HfZrO4 [Pc], (010) surface, 5.0 Å film
functional: HSE06@PBE
CBM depth below vacuum: 3.20 eV

chalcopyrite In0.5Ga0.5P, (110) surface, thickness t = 6.0 Å
functional: DFT-PBEsol
surface energy γ: 0.81 J/m2

ordered ZnSe0.5Te0.5 [P3m1]
functional: HSE06@PBE
theoretical bandgap: 1.23 eV
experimental value: ZnSe0.5Te0.5 (alloy, F-43m): band gap 2.12 eV

rhombohedral CrBr3
functional: DFT (LDA)
theoretical maximum gap around the Fermi energy: 1.195 eV
theoretical highest occupied to lowest unoccupied eigenvalue gap: 1.195 eV
experimental value: optical gap 1.48 eV (1.6 K, photoluminescence)

Nb5CN4 [I4/m]
functional: PET-OMat-S (machine-learned potential)
Hill shear modulus: 117.4 GPa
Young's modulus (Voigt–Reuss–Hill average): 309.6 GPa
second-order elastic constant C11: 490.3 GPa
second-order elastic constant C12: 216.5 GPa
second-order elastic constant C13: 128.2 GPa
second-order elastic constant C33: 630.5 GPa

orthorhombic KCNS, (010) surface, thickness t = 6.6 Å
functional: DFT (r2SCAN)
average nearest-neighbour interatomic distance: 1.687 Å
distance between the top and bottom atomic planes of the slab: 5.569 Å
minimum distance between any two atoms: 1.174 Å

D023 Pd3Tl
functional: DFT-PBEsol
cell parameter a: 4.101 Å
c-axis length: 15.33 Å
experimental value: a = 4.117, c = 15.274 Å (D023)

TaSi3C2Ge2 [Pm], neutral antisite Si on the Ge sublattice (Si_{Ge}) (2-fold site), 32-site supercell
functional: DFT-PBE
average outward breathing displacement of the defect's nearest neighbours: -0.062 Å
largest displacement of a host atom: 0.062 Å

ordered Sn0.25Si0.75 [P-3m1], (10-10) surface, slab thickness 10.5 Å, H-passivated
functional: DFT-PBE
theoretical minimum direct energy gap: 0.371 eV

TiNbRu4Al2 [R-3m], neutral Ti-site vacancy (V_{Ti}), 32-site supercell
functional: DFT (r2SCAN)
average outward breathing displacement of the defect's nearest neighbours: -0.031 Å
largest displacement of a host atom: 0.032 Å

ordered In0.5Ga0.5N [R3m], C-on-N substitution (C_{N}) (next to 1 Ga and 3 In), 1 in every 14 substituted
functional: DFT-PBE
remark: doubtful: the moment doesn't fit the electron count, so bands are partly filled on this k-mesh
theoretical highest occupied to lowest unoccupied eigenvalue gap: 0.000 eV

ZnO, slab cut parallel to the (10-10) plane, t ≈ 11 Å, outermost Zn atoms replaced with Mg
functional: DFT-PBEsol
ionization energy: 5.14 eV

Au2Pb [Fd-3m], neutral Au-site vacancy (V_{Au}), 24-site supercell
functional: DFT (r2SCAN)
average outward breathing displacement of the defect's nearest neighbours: -0.051 Å
largest displacement of a host atom: 0.087 Å

ordered Sc0.25Al0.5In0.25N [Pmmm]
functional: DFT (LDA)
elastic Debye temperature θD: 807.7 K

In2GaSbAs2 [P3m1], neutral antisite Ga on the In sublattice (Ga_{In}) (site 1 of 4), vs. pure elements, 48 atoms/cell
functional: BLYP
remark: doubtful: it includes the strain energy of another functional's geometry
defect formation energy: -0.22 eV

LaSi2NbO8 [I-4m2], neutral Si vacancy (site 1 of 2), 36-atom cell
functional: DFT-PBEsol
average outward breathing displacement of the defect's nearest neighbours: 0.405 Å
largest displacement of a host atom: 1.000 Å